Q: What does r2SCAN+D4 give for H2IBrO2 in P-1?
A: The density is 3.52 g/cm³.

Task: estimate the DFT (r2SCAN) result for Pt2Si in P-62m.
Answer: formation energy -0.65 eV/atom
Experimentally, Pt2Si (I4/mmm) has a formation enthalpy of -190 kJ/mol (298.15 K, calorimetry).

Q: What does r2SCAN+U+rVV10 give for Cs2Mn3Cl8 in C2/m?
A: The bulk modulus is 22 GPa.

Q: What does DFT (r2SCAN) give for Mn2N in P4/nmm?
A: The magnetic moment is 0.00 μB/atom.

Task: estimate the PBEsol, harmonic result for BiOF in Cccm.
Answer: lowest optical phonon at Γ (negative if imaginary) by PBEsol -70 cm⁻¹, highest phonon at Γ without the LO shift by PBEsol 753 cm⁻¹, lowest phonon among the waves that double the cell (negative if imaginary) by PBEsol -68 cm⁻¹, most imaginary phonon (negative, or 0 if there is none) by PBEsol -70 cm⁻¹ and top of the phonon spectrum by PBEsol 762 cm⁻¹

Q: What does DFT (r2SCAN) give for Ag4P2O7 in P1?
A: The volume is 13.7 Å³/atom.

Q: What does r2SCAN+U give for AgMnO2 in C2/m?
A: The density is 6.42 g/cm³ and the energy above competing phases is -13 meV/atom.

Q: What does r2SCAN+U give for magnesiochromite (MgCr2O4)?
A: The bulk modulus is 187 GPa.
In experiments on it, the bulk modulus is 189 GPa (spinel).

Q: What does the learned potential PET-OMATPES, at its own relaxed structure and not DFT's give for MnWO4 in I41md?
A: The volume in a learned potential, at its own relaxed structure is 11.38 Å³ per atom, the formation energy in a learned potential, at its own relaxed structures is -2.206 eV per atom and the energy above rivals in a learned potential, at its own relaxed structures is 77 meV per atom.
Experimentally, MnWO4 (P2/c) has a volume of 11.50 Å³/atom (diffraction). Experimentally, MnWO4 (monoclinic, P2/c) has a formation enthalpy of -1305 kJ/mol (298 K).

Q: What does hybrid DFT (HSE06) give for CsWBr6 in R-3?
A: The calculated band gap is 1.06 eV.

Q: What does DFT (r2SCAN) give for hexagonal Y2O2S in P-3m1?
A: The formation energy is -3.52 eV/atom.

Task: estimate the r2SCAN+rVV10 result for Th(BH4)4 in I-42m.
Answer: calculated least direct gap 4.23 eV

Q: What does DFT (r2SCAN) give for RbBaGdH6 in P-6?
A: The volume is 15.8 Å³/atom.

Q: What does DFT (r2SCAN) give for Li3LaO in P4/nmm?
A: The magnetic moment is 0.00 μB/atom.

Q: What does DFT (r2SCAN) give for CuCrSe2 in R3m?
A: The calculated least direct gap is 0.65 eV.

Q: What does DFT (r2SCAN) give for NaB2CN in Pmma?
A: The formation energy is -0.64 eV/atom.